Computed values

trigonal Ba3Nb2VO9 (P-3m1, No. 164), temperature: 600 K by r2SCAN+U => ω at 50% κ_ph accumulation (100 nm grains) 85 cm⁻¹, ω at 90% κ_ph accumulation (100 nm grains) 324 cm⁻¹
tetragonal ErPO4 (I4_1/amd, No. 141) by r2SCAN (remark: without LO-TO splitting) => highest-frequency Γ mode without LO–TO splitting 1066 cm⁻¹ [measured: highest zone-centre phonon = 1058 cm⁻¹ (295 K, micro-Raman)]